## tetragonal SiS2 [I-42d], at 3 GPa
r2SCAN results
mean electron mass: 0.44 electron masses

## FeAs (iron arsenide) [I4_1md, tetragonal]
r2SCAN+rVV10 results
net moment: 1.14 μB per atom

## C2F4 (tetrafluoroethylene) [P2_1/c, monoclinic], external pressure of 4 GPa
GW (G0W0 from r2SCAN) results
theoretical smallest direct gap: 9.282 eV

## ErSBr [Pmmn, orthorhombic]
rVV10 results
volume: 28.8 Å³ per atom

## MgCd3O4 [Pmmm, orthorhombic], biaxially strained by -1.5% in the (001) plane
AM05 results
volume: 12.0 Å³ per atom

## LaZrC2 [R-3m, rhombohedral]
PBEsol results
density of states within about 0.2 eV of the Fermi level: 0.652 states/eV per atom
mean Fermi velocity: 4.058 10⁵ m/s

## Cd2Zn5S4Se3 [R3m, rhombohedral]
r2SCAN results
hole mass (harmonic mean over directions): 0.479 m_e

## CdCN2 (cadmium cyanamide) [P2_1/c, monoclinic], constrained to the HgCN2 lattice
rev-vdW-DF2 results
remark: doubtful
hole mass (harmonic mean over directions): 1.923 m_e

## Pd3Ni3Ag2AuIn6 [R3, rhombohedral]
vdW-DF2 results
remark: doubtful: it includes the strain energy of another functional's geometry
energy of formation: 0.02 eV per atom

## PdPt2Al [P4/mmm]
PBEsol results
energy of formation: -0.69 eV per atom

## C8H7BrO2 [P-1, triclinic], external pressure of 4 GPa
r2SCAN+D3(BJ) results
lattice constant a: 6.771 Å
lattice constant b: 7.004 Å
lattice constant c: 7.434 Å
density: 2.284 g/cm³
mean distance to the nearest neighbour: 1.183 Å
shortest distance from C to its first shell of neighbours: 1.077 Å
lab value: C8H7BrO2 (P-1): a = 7.11, b = 7.747, c = 7.835 Å (single crystal, 173 K, single-crystal X-ray diffraction, on the paper's own axes)

## In3Se4 [R-3m, rhombohedral]
HSE06+D3(BJ) results
theoretical band gap: 0.00 eV
lab value: In3Se4 (phase not stated): optical gap 0.55 eV (approximate, self-doped n-type)